How well do first-principles methods describe YAgSb2 (P4/nmm)?

Lattice constant a. Experiment gives 4.276 Å (polycrystal, quoted from Sologub et al.). Calculations give 4.272 Å with DFT-PBEsol.

Lattice constant c. Measurements give 10.48 Å (polycrystal, quoted from Sologub et al.). Calculations give 10.29 Å with DFT-PBEsol.